First-principles data

Formula & Space group & Theory & Formation energy [eV/atom] & experimental value \\
\hline
tetragonal Nb$_5$Ge$_2$B & I4/mcm & r²SCAN & -0.54 & - \\
cubic CaSiO3 perovskite & Pm-3m & r2SCAN+rVV10 & -3.17 & CaSiO3 (P-1): formation enthalpy -3.389 eV/atom (298 K, Kubaschewski's thermochemical tables) \\
Cs6PtTe & Amm2 & rev-vdW-DF2 & -0.38 & - \\
cubic HfNi$_6$Sb & Fm$\bar{3}$m & r²SCAN & -0.24 & - \\
cubic Zn$_4$B$_6$O$_{13}$ & I$\bar{4}$3m & r²SCAN & -2.29 & - \\
orthorhombic Ba$_2$Pd$_2$In & Fdd2 & r²SCAN & -0.65 & - \\
orthorhombic SmRu$_2$CP & Cmcm & r²SCAN & -0.77 & - \\
monoclinic Ba$_3$Ir$_2$Ga & Cm & r²SCAN & -0.40 & - \\
cubic CuAl$_7$As$_8$ & F$\bar{4}$3m & r²SCAN & -0.47 & - \\
trigonal Hf$_2$GeS$_6$ & P$\bar{3}$m1 & r2SCAN+rVV10 & -1.28 & - \\
orthorhombic La$_2$Pt$_2$InGe$_3$ & Immm & PBEsol & -0.95 & - \\
α-Ta5Si3 & I4/mcm & r²SCAN & -0.62 & formation enthalpy -334.7 kJ/mol (tetragonal, 298 K) \\
triclinic Hg$_2$PdCl$_7$ & P$\bar{1}$ & r2SCAN+rVV10 & -0.73 & - \\
Na2HgO2 & I4/mmm & r2SCAN+rVV10 & -1.23 & - \\
orthorhombic perovskite BaTiO$_3$ & - & r2SCAN+rVV10 & -3.49 & BaTiO3 (P4mm): formation enthalpy -1659.8 kJ/mol (298 K) \\
RbYZnTe3 & Cmcm & r2SCAN+rVV10 & -1.29 & - \\
tetragonal Li$_2$BeSiO$_4$ & I$\bar{4}$ & PBEsol & -2.66 & - \\
Heusler Pd$_2$ZrAl & - & r²SCAN & -0.83 & - \\
monoclinic BaCCl & C2/m & r²SCAN & -1.51 & - \\
AcIr2P & P6222 & PBE & -0.90 & - \\
rhombohedral GaAlS$_3$ & R$\bar{3}$m & r2SCAN+D4 & -1.02 & - \\
La2AgAu & Fm-3m & PBE & -0.53 & - \\
NbAs2 & C2/m & r2SCAN+rVV10 & -0.64 & - \\
CrB-type NiB & - & r²SCAN & -0.24 & formation enthalpy -46 kJ/mol (quoted from thermochemical reference data) \\
tetragonal Th$_5$O$_6$Se$_4$ & I4/mmm & r²SCAN & -3.42 & - \\
rhombohedral La$_2$Ir$_3$Ge & R$\bar{3}$m & r²SCAN & -0.80 & - \\
rhombohedral KGeI$_3$ & R$\bar{3}$ & optB86b-vdW & -0.77 & - \\
Cu2Be2Te3 & I-4m2 & HSE06+D3 & -0.19 & - \\
tetragonal BaHo$_2$NiO$_5$ & P4/mbm & r²SCAN & -3.11 & - \\
K4FeCrO8 & Pmn21 & r2SCAN+U & -1.75 & - \\
monoclinic Na$_5$Lu$_6$AuS$_{12}$ & C2 & HSE06 & -1.89 & - \\
tetragonal Ni$_{10}$Pd$_2$Sn$_3$Te$_2$ & I4mm & r²SCAN & -0.16 & - \\